Computed values

fcc silver / revPBE / volume: 18 Å³ per atom [experimental value: volume = 16.87 Å³/atom (diffraction)]